Computed values

3C-SiC (F-43m, #216), under uniaxial strain of -2.4% in the [110] direction, other dimensions fixed
functional: DFT (PBEsol)
harmonic mean of the directional hole effective masses: 0.510 m₀
strain energy: 10.11 meV atom⁻¹
σ (uniaxial, tension positive): -13.01 GPa
experiment: unstrained SiC (3C, F-43m): hole mass 0.45 m_e

ordered Mo0.5W0.5C (P-6m2, #187)
functional: BLYP
cell volume per atom: 11 Å3/atom

GaAlSb2 (P-4m2), +1.5% biaxial strain in the (001) plane
functional: DFT (PBEsol)
cell volume per atom: 29 Å3/atom

rorisite (CaFCl) (P4/nmm, #129)
functional: DFT (PBEsol)
lattice parameter a: 3.851 Å
c lattice constant: 6.752 Å
mass per unit volume: 3.135 g/cm^3
average nearest-neighbor distance ⟨d_NN⟩: 2.536 Å
shortest Ca–neighbor distance in the first coordination shell: 2.337 Å
longest center-to-vertex distance in the Ca coordination polyhedron: 2.337 Å
experiment: a = 3.9 Å (PbFCl type)

VZr2N3 (I4/mmm, #139)
functional: DFT (LDA)
remark: not the ground state
density of states within about 0.2 eV of the Fermi energy: 0.569 states/eV per atom
maximum local spin moment: 0.000 μB

FeP2 (Pnnm, #58), keeping the RuP2 lattice
functional: PBE0
calculated energy gap: 2.2 eV
experiment: unstrained FeP2 (C18, Pnnm): band gap 0.4 eV

TaMoN2 (P-6m2, #187)
functional: DFT (PBEsol)
remark: without LO-TO splitting
top zone-centre optical mode: 588 cm^-1

CaCd2As2 (P-3m1, #164)
functional: DFT (PBEsol)
remark: without LO-TO splitting
top zone-centre optical mode: 186 cm^-1

Ni3CuIn2 (P-6m2, #187)
functional: MACE-MPA-0 (machine-learned potential)
cell volume per atom: 16 Å3/atom

fluorite-type SrCl2 (Fm-3m, #225)
functional: rSCAN
calculated minimum direct band gap: 5.953 eV
experiment: band gap 7.5 eV

HfMoN2 (P-6m2)
functional: DFT (r2SCAN)
remark: without LO-TO splitting
top zone-centre optical mode: 488 cm^-1

LiZnN (F-43m, #216)
functional: GW (G₀W₀@PBEsol)
calculated energy gap: 1.5 eV
experiment: band gap 1.91 eV (at an unstated temperature)